Computed values

When the (100) facet of ordered KCl0.6Br0.4 (space group Immm) (9.0 Å film) is calculated with PBEsol, the E_surf is 0.26 J m-2.
When As_Se in MoSSe (space group P-6m2) (under +2% of biaxial strain in the (0001) plane, 1 in 8) is calculated with r²SCAN+rVV10 (remark: doubtful: it includes the strain energy of another functional's geometry), the ΔE_sub is 1.65 eV.
When Nb substituting for Hf in HfTiSi4 (space group P-1) (1 in 6) is calculated with PBE, the cell parameter a is 3.612 angstrom, the unit-cell parameter b is 7.238 angstrom, the c lattice constant is 7.245 angstrom, the mean dopant-site bond length (CN = 10) is 2.729 angstrom and the per-atom volume change ΔV/V0 is -0.859 %.
As measured, KMnF3 (Pm-3m) has a volume of 14.68 Å³/atom (240 K, diffraction). We ran PBEsol on cubic perovskite KMnF3 and found that its V/N is 14.4 A^3/atom.
When neutral Va_In in ordered In0.5Al0.5BP2 (space group R3m) (32-atom cell, from the pure elements) is calculated with LDA (remark: doubtful: it includes the strain energy of another functional's geometry), the energy of formation is 0.15 eV.
We ran PBEsol on the (10-10) facet of ZrV2N3 (space group P-3m1) (10.4 Å film) and found that its electronic DOS in a window of about ±0.2 eV centered on the Fermi energy is 0.607 states/eV per atom.
We ran PBE+D3 on a two-dimensional structure of ordered InTe0.5Se0.5 (space group R3m) (2 layers) and found that its calculated energy gap is 0.68 eV.
When Ga_Ge (site 1 of 2) in Pd2Ge (space group P31m) (1 in 9) is calculated with PBEsol, the electronic DOS in a window of about ±0.4 eV centered on the Fermi energy is 0.267 states/eV per atom.
When the (10-10) facet of ordered Hf0.5Ti0.5N (space group P-3m1) (10.7 Å film) is calculated with PBE, the E_vac − EF is 4.04 eV.
When the (110) surface of CuInTe2 (space group I-42d) (8.7 Å film) is calculated with MACE-MPA-0 (machine-learned potential), the E_surf is 0.28 J m-2.
We ran r²SCAN0 on ordered LiCl0.75Br0.25 (space group R-3m) and found that its calculated largest gap near EF is 7.528 eV and its calculated E_LUMO − E_HOMO is 7.528 eV.
We ran PBEsol on the (110) facet of NaCl-type CdSe (8.0 Å film) and found that its electronic DOS in a window of about ±0.2 eV centered on the Fermi energy is 0.075 states/eV per atom.
We ran PBE on Ti8Al2C3N3 (space group P3m1) and found that its V/N is 11.7 A^3/atom.
When a two-dimensional structure of ZrSe2 is calculated with PBE, the CBM depth below vacuum is 5.12 eV.
When neutral Va_Mg in MgAlInTiN4 (space group P3m1) (32-atom cell, from the pure elements) is calculated with SCAN (remark: doubtful: it includes the strain energy of another functional's geometry), the energy of formation is 5.30 eV.
When Ga0.5Al1.5O3 (alloy, R-3c) is measured, the band gap is 7.88 eV (film, XPS energy-loss onset). When the (11-20) facet of ordered Ga0.5Al1.5O3 (space group R-3) (4.8 Å film) is calculated with PBE0@PBE, the calculated direct band gap is 5.521 eV.
We ran PBEsol on Li2CuO2 (space group Immm) (remark: doubtful) and found that its electronic DOS in a window of about ±0.4 eV centered on the Fermi energy is 0.442 states/eV per atom.
As measured, ZrO2 (phase not stated) has an electron affinity of 2.5 eV. When the (100) facet of tetragonal ZrO2 (10.9 Å film) is calculated with PBE, the CBM depth below vacuum is 2.38 eV.
We ran WC on Sb_S (site 2 of 3) in CdZn5S3Se3 (space group P3m1) (1 in 9) (remark: doubtful: the moment doesn't fit the electron count, so bands are partly filled on this k-mesh) and found that its total spin moment per cell is 0.556 μB and its maximum local spin moment is 0.081 μB.
When neutral Va_N (next to 2 Hf, 2 Nb and 2 Zr) in Hf2Zr3NbN6 (space group P2/m) (24-atom cell, from the pure elements) is calculated with MACE-MPA-0 (machine-learned potential), the energy of formation is 2.48 eV.
When neutral Va_Mn in Cu3Au-type MnNi3 (32-atom cell, Ni-rich) is calculated with MACE-MPA-0 (machine-learned potential), the energy of formation is 1.60 eV.
When MnSe (space group R-3m) is calculated with PBE, the maximum local spin moment is 4.177 μB.
We ran PBE+D3(BJ) on the (11-20) facet of ordered HgSe0.5Te0.5 (space group P3m1) (11.2 Å film) (remark: doubtful: it includes the strain energy of another functional's geometry) and found that its E_surf is 0.24 J m-2.
In experiments on C (monolayer graphene, P63/mmc), the work function is 4.62 eV (monolayer, photoemission low kinetic energy cutoff). When a two-dimensional structure of C (space group R-3m) (5 layers) is calculated with rev-vdW-DF2, the E_vac − EF is 4.45 eV.